Calculated properties

compound & symmetry & system & expt. & functional & V/N [Å³ per atom] \\
\hline
MoIr & No. 123 & - & MoIr (Pmma): volume 14.64 Å³/atom (diffraction) & vdW-DF2 & 16.1 \\
Ta2TiIr & Fm-3m & - & - & DFT-r2SCAN & 16.2 \\
Mg$_{3}$Y$_{3}$Zn$_{2}$Al & No. 189 & - & - & SCAN & 22.9 \\
BaMg2P2 & I4/mmm & - & - & PET-OMat-S (machine-learned potential) & 24.3 \\
TiCoAl & No. 107 & [001] axis strained uniaxially by -1% & - & r²SCAN+rVV10 & 13.3 \\
HgSbS$_{3}$ & No. 36 & - & - & rVV10 & 24.5 \\
TaAg$_{2}$Cu$_{3}$ & No. 99 & under an applied pressure of 4 GPa & - & DFT-PBEsol & 13.8 \\
Hf$_{2}$InN & No. 160 & - & - & PET-OMAD-S (machine-learned potential) & 16.5 \\
8H-SiC & No. 186 & under an applied pressure of 2.5 GPa & SiC (8-layer polytype, P63mc) at ambient pressure: volume 10.34 Å³/atom (diffraction) & DFT-r2SCAN & 10.2 \\
ZrSnS$_{3}$Te & No. 156 & - & - & optB88-vdW & 25.6 \\
CaZr2Ir2 & I4/mmm & -3% biaxial strain in the (001) plane & - & rev-vdW-DF2 & 21.8 \\
Ge$_{2}$Sn$_{3}$S$_{7}$Se$_{3}$ & No. 156 & - & - & r²SCAN+D3(BJ) & 22.6 \\
Hf$_{3}$TaC$_{4}$ & No. 65 & - & - & optB88-vdW & 12.0 \\
BSiGeP & Cc & - & - & MS-PBEl & 16.1 \\
ZrPd2In & Fm-3m & - & - & MS2 & 17.6 \\
Cu$_{3}$Al$_{5}$ & No. 187 & - & - & optB86b-vdW & 14.3 \\
Ti$_{2}$C & No. 166 & - & - & DFT-r2SCAN & 13.2 \\
BeZnS$_{2}$ & No. 26 & - & - & PBEsol+U & 16.2 \\
Rb$_{2}$TeO$_{2}$F$_{4}$ & No. 87 & [001] axis strained uniaxially by -2.4% & - & SevenNet-l3i5 (machine-learned potential) & 20.6 \\
Ba2ZnO2Br2 & C2/m & - & - & DFT-r2SCAN & 25.1 \\
FeNi$_{7}$ & No. 225 & - & - & DFT-HSE06 & 11.1 \\
Sn$_{2}$Zn$_{2}$S$_{3}$Se & No. 156 & - & - & SCAN & 26.4 \\
PbSnSSe & No. 160 & under an applied pressure of 4.5 GPa & - & DFT-PBEsol & 24.3 \\
NiAuAg$_{2}$ & No. 160 & - & - & DFT-r2SCAN & 15.8 \\